{"compound": "AlZnON", "space_group": "Pca21, no. 29", "method": "r²SCAN", "r2SCAN-calculated ε_inf": 4.11}
{"compound": "Zn5(CN2)4(OH)F", "space_group": "Imm2, no. 44", "method": "r²SCAN", "r2SCAN-calculated ε_inf": 3.21}
{"compound": "VOF3", "space_group": "I41/a, no. 88", "method": "r²SCAN", "r2SCAN-calculated ε_inf": 2.56}
{"compound": "SiC", "space_group": "P-3m1", "method": "r²SCAN", "r2SCAN-calculated ε_inf": 7.10, "lab value": "SiC (phase not stated): electronic permittivity 6.65 (298 K)"}
{"compound": "TaOBr3", "space_group": "P21/m, no. 11", "method": "r²SCAN", "r2SCAN-calculated ε_inf": 3.32}
{"compound": "W3Mg3Si4O10S6F2", "space_group": "P-1, no. 2", "method": "r²SCAN", "r2SCAN-calculated ε_inf": 5.37}
{"compound": "GeS2", "space_group": "Cmc21, no. 36", "method": "r²SCAN", "r2SCAN-calculated ε_inf": 5.36}
{"compound": "GaZr2NbO8", "space_group": "I-42m", "method": "r²SCAN", "r2SCAN-calculated ε_inf": 5.40}
{"compound": "HfTe2O8", "space_group": "P21, no. 4", "method": "r²SCAN", "r2SCAN-calculated ε_inf": 4.46}
{"compound": "GaVO4", "space_group": "Pc", "method": "r²SCAN", "r2SCAN-calculated ε_inf": 2.83}
{"compound": "NbLiO2", "space_group": "P63/mmc, no. 194", "method": "r²SCAN", "r2SCAN-calculated ε_inf": 8.27}
{"compound": "BeTe", "space_group": "P42/mnm", "method": "r²SCAN", "r2SCAN-calculated ε_inf": 6.53, "lab value": "BeTe (F-43m): electronic permittivity 6.9"}
{"compound": "GaSiAsSe", "space_group": "P-6m2, no. 187", "method": "r²SCAN", "r2SCAN-calculated ε_inf": 8.73}
{"compound": "AlN", "space_group": "P3m1", "method": "r²SCAN", "r2SCAN-calculated ε_inf": 4.23, "lab value": "AlN (P63mc): electronic permittivity 4.6"}
{"compound": "ternary skutterudite Ge3Ir2Se3", "space_group": "R-3, no. 148", "method": "r²SCAN", "r2SCAN-calculated ε_inf": 13.57}
{"compound": "KSbS2", "space_group": "C2/c, no. 15", "method": "r²SCAN", "r2SCAN-calculated ε_inf": 6.81}
{"compound": "monoclinic LiVO3", "space_group": "C2/c", "method": "r²SCAN", "r2SCAN-calculated ε_inf": 3.66}
{"compound": "TeSe", "space_group": "P3221", "method": "r²SCAN", "r2SCAN-calculated ε_inf": 15.52}
{"compound": "AlZnSiN3", "space_group": "Cm, no. 8", "method": "r²SCAN", "r2SCAN-calculated ε_inf": 4.67}
{"compound": "Zr2MgO5", "space_group": "Cmcm, no. 63", "method": "r²SCAN", "r2SCAN-calculated ε_inf": 3.73}
{"compound": "BaNaBr3", "space_group": "Pnma, no. 62", "method": "r²SCAN", "r2SCAN-calculated ε_inf": 3.23}
{"compound": "FeWSi", "space_group": "F-43m, no. 216", "method": "r²SCAN", "r2SCAN-calculated ε_inf": 25.83}
{"compound": "Zn2HfTiN4", "space_group": "Pc", "method": "r²SCAN", "r2SCAN-calculated ε_inf": 8.74}
{"compound": "ordered Ge0.5Si0.5O2", "space_group": "Cmmm, no. 65", "method": "r²SCAN", "r2SCAN-calculated ε_inf": 3.61}
{"compound": "Cs4TeI2", "space_group": "Cmmm, no. 65", "method": "r²SCAN", "r2SCAN-calculated ε_inf": 2.71}
{"compound": "zincblende MgTe", "method": "r²SCAN", "r2SCAN-calculated ε_inf": 4.97}
{"compound": "MgZnAl4S8", "space_group": "F-43m", "method": "r²SCAN", "r2SCAN-calculated ε_inf": 5.45}
{"compound": "Cd3InAsSe2S", "space_group": "Pmm2", "method": "r²SCAN", "r2SCAN-calculated ε_inf": 7.54}
{"compound": "TiZrPb2O6", "space_group": "Amm2, no. 38", "method": "r²SCAN", "r2SCAN-calculated ε_inf": 5.79, "lab value": "PbZr0.5Ti0.5O3 (perovskite, P4mm): electronic permittivity 5.64 (film, spectroscopic ellipsometry)"}
{"compound": "orthorhombic perovskite AlScO3", "method": "r²SCAN", "r2SCAN-calculated ε_inf": 4.11}
{"compound": "TiMgRb3Br9", "space_group": "P-31m, no. 162", "method": "r²SCAN", "r2SCAN-calculated ε_inf": 3.39}
{"compound": "Zn2SiS2", "space_group": "Imm2", "method": "r²SCAN", "r2SCAN-calculated ε_inf": 6.91}